Calculated properties

Crystal; Space group; System; Functional; Remark; Average volume per atom [Å³/atom]; experiment
tetragonal LiRh2NiC; P4/mmm; -; MS1; -; 12; -
monoclinic V10CoNi; C2/m; -; r2SCAN meta-GGA; -; 13; -
hexagonal NiSn; P6/mmm; -; TM; -; 17; NiSn (P63/mmc): volume 18.18 Å³/atom (diffraction)
cubic RhIn2; Fm-3m; -; LAK; -; 22; -
tetragonal BaAu2BAs; I4mm; -; PET-OMat-S (machine-learned potential); -; 24; -
orthorhombic Ag2TiS3; Cmc21; -; SevenNet-0 (machine-learned potential); -; 23; -
Sr2Zn3; P-3m1; -; PBEsol+D3(BJ); -; 27; -
monoclinic ordered Sc0.4In0.4Al0.2N; C2/m; -; PET-OMat-S (machine-learned potential); -; 12; -
orthorhombic CaBiN; Pmmn; -; DFT (PBEsol); -; 21; -
tetragonal ordered AlP0.4As0.4Sb0.2; I-4m2; -; DFT (PBEsol); -; 23; -
BaSrO4; Cmmm; -; DFT (PBEsol); -; 15; -
tetragonal Al3B2As5; I-4m2; -; r2SCAN meta-GGA; -; 19; -
Sc2PbSb; R-3m; -; MACE-MPA-0 (machine-learned potential); -; 26; -
orthorhombic HfMo2O; Cmmm; -; MACE-MPA-0 (machine-learned potential); doubtful: it relaxed to a cell whose proportions differ from the given one's by over 8%; 15; -
orthorhombic AgInSeS; I212121; -; HSE06 hybrid DFT; -; 26; -
orthorhombic SiC; Cmmm; (001) in-plane biaxial strain of +1.6%; GFN1-xTB (tight binding); -; 16; unstrained SiC (R3m): volume 10.33 Å³/atom (diffraction)
rhombohedral Mg2YBiO6; R3; -; r2SCAN meta-GGA; -; 12; -
tetragonal ordered Sn0.8Ge0.1Si0.1; I-4; -; HSE06 hybrid DFT; -; 32; -
MnIrPtAl; F-43m; -; DFT-LDA; -; 14; -
trigonal Ti2PtS3Se3; P3m1; -; rVV10; -; 21; -
HfPtNiCu; F-43m; -; DFT (PBEsol); -; 14; -
tetragonal ZnTl2; I4/mcm; -; r2SCAN meta-GGA; doubtful: it relaxed to a cell whose proportions differ from the given one's by over 8%; 25; -
trigonal Pd2Tl3; P-3m1; -; DFT (PBEsol); -; 22; -
monoclinic SbGa3Se4TeS; Cm; -; PET-MAD-S 1.6 (machine-learned potential); -; 28; -
rhombohedral GdY3Ir6Ga2; R3m; -; SevenNet-l3i5 (machine-learned potential); -; 18; -
hexagonal SrNi2Ga3; P6/mmm; -; r2SCAN meta-GGA; -; 17; -
HfS2; Pa-3; -; r2SCAN+D3(BJ); -; 20; -
Mo2IrNi; Cmmm; -; r2SCAN meta-GGA; -; 14; -
monoclinic InAlBP3; Cm; -; DFT (PBEsol); -; 18; -
cubic Ta6AgSn; Pm-3; -; TPSS; -; 18; -
trigonal Ca2PbSe3; P-3m1; -; DFT (PBEsol); -; 27; -
rhombohedral BaPt2Cd; R-3m; -; DFT-LDA; -; 25; -